| formula | space group | case | functional | remark | result | measured |
|---|---|---|---|---|---|---|
| Cs2KCuF6 | Fm-3m | -2.4% biaxial strain in the (111) plane | HSE06 | - | computed E$_{gap}$ 4.19 eV | - |
| NiTi$_{2}$ | I4/mmm | +1.2% biaxial strain in the (001) plane | HISS | without LO-TO splitting | highest phonon wavenumber at q = 0 (without LO–TO splitting) 340 1/cm | - |
| F$_{4}$Ga$_{2}$V | I4/mmm | - | MACE-MPA-0 (machine-learned potential) | - | polycrystalline shear modulus in the Voigt-Reuss-Hill approximation 25.37 GPa; VRH Young's modulus 64.53 GPa; elastic constant C$_{11}$ 143.9 GPa; elastic constant C$_{12}$ 38.32 GPa; elastic constant C$_{13}$ 8.94 GPa; elastic constant C$_{33}$ 65.52 GPa | - |
| BaInAu2Zn | I-4m2 | - | HSE12s+SOC | - | electronic density of states near the Fermi level (within about 0.2 eV) 0.441 states/eV per atom | - |
| delafossite copper aluminum oxide | R-3m | -1% biaxial strain in the (11-20) plane | rigid-ion Morse (force field) | - | E(ε) − E(0) 3.474 meV/atom; half-trace of the in-plane stress tensor (compression negative) -5.790 GPa | - |
| ordered In$_{0.6}$Ga$_{0.4}$P$_{0.4}$As$_{0.6}$ | C2 | on the lattice of In3Ga2P2Sb3 | PBEsol | without LO-TO splitting | highest phonon wavenumber at q = 0 (without LO–TO splitting) 281 1/cm | - |
| AlF$_{6}$Sr | Fm-3m | - | r2SCAN | - | lowest optical phonon frequency at Γ (imaginary shown as negative) 24.78 1/cm | - |
| 3R-tantalum diselenide | - | +1.5% shear strain between [1-100] and [11-20] | rev-vdW-DF2 | - | lowest optical phonon frequency at Γ (imaginary shown as negative) 134.1 1/cm | - |
| Al$_{2}$AsB$_{2}$P$_{3}$ | P3m1 | +4.5% shear strain between [0001] and [11-20] | PBEsol | - | lowest optical phonon frequency at Γ (imaginary shown as negative) 55.85 1/cm | - |
| CGe$_{2}$Pb$_{5}$ | Pmm2 | - | HSE06 | doubtful: it relaxed to a cell whose proportions differ from the given one's by over 8% | K$_{0}$ 35 GPa | - |
| AlCo$_{2}$Ge$_{2}$ | P-3m1 | - | HSE06 | - | elastic constant C$_{33}$ 405.0 GPa; elastic constant C$_{44}$ 57.06 GPa; Poisson's ratio (Voigt–Reuss–Hill average) 0.297; polycrystalline longitudinal elastic wave velocity v$_{l}$ 5.851 km s⁻¹; transverse acoustic velocity v$_{T}$ in polycrystalline form 3.142 km s⁻¹; Debye temperature from elastic constants 444.1 K | - |
| Al$_{4}$CoRu$_{2}$ | R-3m | +2% uniaxial strain along [11-20] | SOGGA | - | volume 14.1 Å3/atom | - |
| CoPt3 | Pm-3m | +3% biaxial strain in the (001) plane, other dimensions held | PBEsol+DMFT | - | largest paramagnetic-state d-shell local moment at long times 1.849 μ_B; largest instantaneous d-shell magnetic moment 2.016 μ_B | - |
| C$_{2}$Ge$_{5}$Pb | Pmm2 | - | PBEsol | - | transverse acoustic velocity v$_{T}$ in polycrystalline form 2.950 km s⁻¹; Debye temperature from elastic constants 366.9 K | - |
| ordered Sc$_{0.4}$Ga$_{0.2}$Al$_{0.4}$N | R-3m | - | r2SCAN | - | effective mass of electrons 0.43 mₑ | - |
| Ag$_{2}$BeSnTe$_{4}$ | I-42m | - | PBEsol | - | elastic constant C$_{33}$ 67.02 GPa; elastic constant C$_{44}$ 22.64 GPa; Poisson's ratio (Voigt–Reuss–Hill average) 0.352; polycrystalline longitudinal elastic wave velocity v$_{l}$ 3.411 km s⁻¹; transverse acoustic velocity v$_{T}$ in polycrystalline form 1.629 km s⁻¹; Debye temperature from elastic constants 176.8 K | - |
| AsPZr | P4/nmm | - | PET-OMat-S (machine-learned potential) | - | volume 17.9 Å3/atom | - |
| CoGeMn$_{2}$ | F-43m | -1% biaxial strain in the (001) plane | r2SCAN | doubtful: the run may have ended in a false, metastable or unconverged electronic or spin state | volume 13.2 Å3/atom | - |
| ScBiSe3 | P21/m | - | r2SCAN | - | directional harmonic mean hole mass ⟨1/m$_{h}$*⟩⁻¹ 0.510 mₑ | - |
| Pb$_{3}$S$_{3}$SeZn | P3m1 | - | PBEsol | - | volume 29.6 Å3/atom | - |
| CaB2O4 | Cccm | - | PBEsol | - | volume 9.5 Å3/atom | CaB2O4 (Pccn): volume = 10.35 Å³/atom (diffraction) |
| AgTe$_{2}$Tl | C2/m | - | HSE06 | - | volume 28.0 Å3/atom | AgTe2Tl (I-4m2): volume = 29.23 Å³/atom (diffraction) |
| BaEu$_{4}$Y | P4/mmm | - | r2SCAN | - | electronic density of states near the Fermi level (within about 0.2 eV) 1.424 states/eV per atom; spin polarisation in the vicinity of the Fermi level 40.77 %; largest atomic spin magnetic moment 7.538 μ_B | - |
| ordered In$_{0.75}$Al$_{0.25}$P$_{0.75}$Sb$_{0.25}$ | Cm | - | SevenNet-l3i5 (machine-learned potential) | - | formation energy -0.26 eV atom⁻¹ | - |
| CaInN | P4/nmm | - | optB86b-vdW | - | formation energy -0.69 eV atom⁻¹ | - |
| CNTa$_{4}$ | C2/m | - | AM05 | - | volume 13.4 Å3/atom | - |
| PtRh$_{2}$Ru | I-4m2 | - | HSE06 | - | computed E$_{gap}$ 0.00 eV | - |
| LT-GePtTi | - | -1% uniaxial strain along [001] | r2SCAN | - | lowest optical phonon frequency at Γ (imaginary shown as negative) 197.5 1/cm | - |
| ZrPdTe4 | P-3m1 | - | r2SCAN | doubtful | intrinsic resistivity at 300 K 65.3 μΩ-cm | - |
| Na2LaScSeS3 | Pm | +1% biaxial strain in the (010) plane | PBEsol | - | E(ε) − E(0) 1.279 meV/atom; half-trace of the in-plane stress tensor (compression negative) 0.878 GPa | - |
| BiCa$_{2}$Li$_{2}$Sb | P-6m2 | - | PBEsol | - | effective mass of electrons 0.39 mₑ | - |
| AuBr$_{2}$Rb$_{3}$ | I4/mmm | - | WC | - | computed minimum vertical band gap 3.002 eV | - |